Computed values

GaSn2 [C2/m]
functional: HISS
computed band gap: 0.00 eV

RbMg4P2As [P4/mmm], +3.6% uniaxial strain along [100], other dimensions held
functional: MN15-L
computed band gap: 1.47 eV

TiNbZn2 [P4/mmm]
functional: AM05
computed band gap: 0.00 eV

3R-molybdenum diselenide, +1% uniaxial strain along [1-100]
functional: DD-RSH-CAM
computed band gap: 1.43 eV
experiment: MoSe2 (3-layer polytype, R3m): optical gap 1.51 eV (nanostructure, 2 layers, photoluminescence)

LaScAsTe [R3m]
functional: HISS
computed band gap: 0.00 eV

Al5P3Se3 [Pmm2]
functional: r2SCAN
computed band gap: 1.25 eV

chalcopyrite copper gallium diselenide, +0.8% uniaxial strain along [100]
functional: r2SCAN
computed band gap: 0.55 eV
experiment: unstrained CuGaSe2 (I-42d): band gap 1.68 eV (bulk)

NbFe2In [Fm-3m], +2% biaxial strain in the (110) plane
functional: HSE06
computed band gap: 1.17 eV

LuLaO2 [R-3m]
functional: HSEsol+SOC
computed band gap: 0.00 eV

alpha-tantalum hemicarbide [P-3m1]
functional: HSE06
computed band gap: 0.00 eV
experiment: band gap 0 eV (a metal, no gap)

ordered In0.6Al0.4N [R3m]
functional: DD-r2SCANH
computed band gap: 1.55 eV
experiment: In0.6Al0.4N (alloy, P63mc): optical gap 2.3 eV (film, 298 K, apparent gap, high residual carrier concentration, optical transmittance)

Ti3W [Cmcm]
functional: HSE06
remark: doubtful: it relaxed to a cell whose proportions differ from the given one's by over 8%
computed band gap: 0.00 eV

ferroelectric lithium niobate [R3c], +2.4% uniaxial strain along [0001], other dimensions held
functional: GW (G0W0@HSE06)
computed band gap: 5.58 eV
experiment: unstrained LiNbO3 (R3c): optical gap 3.9 eV (single crystal)

Li4CuNBrCl [Imm2], +1% biaxial strain in the (010) plane, other dimensions held
functional: HSE06
computed band gap: 2.45 eV

TaHfMo4 [P-3m1], on the lattice of TaNbMo4
functional: PBEsol
computed band gap: 0.00 eV

ordered CdS0.2Se0.2Te0.6 [R3m]
functional: HSE06
computed band gap: 1.01 eV

In3Al2N3P2 [Cm]
functional: HSE06
computed band gap: 0.45 eV

Li2Pb2Se3 [C2/m]
functional: B3PW91
computed band gap: 1.65 eV

Rb4Sr4AsPBi2 [I4mm], on the lattice of Cs4Sr4AsPBi2
functional: r2SCAN+SOC
computed band gap: 0.68 eV

zirconia (ZrO2) [C2/m]
functional: RS-DDH
computed band gap: 6.80 eV
experiment: ZrO2 (phase not stated): band gap 5.7 eV (approximate)

ZrCu2Si2 [Fmmm]
functional: PBEsol
remark: doubtful: it relaxed to a cell whose proportions differ from the given one's by over 8%
computed band gap: 0.00 eV

InBiO4 [Cmmm]
functional: vdW-DF3-opt1
computed band gap: 0.00 eV

gamma-TiCu, -1.2% biaxial strain in the (100) plane
functional: GAM
computed band gap: 0.00 eV

InGaTe [P3m1]
functional: vdW-DF3-opt2
computed band gap: 0.00 eV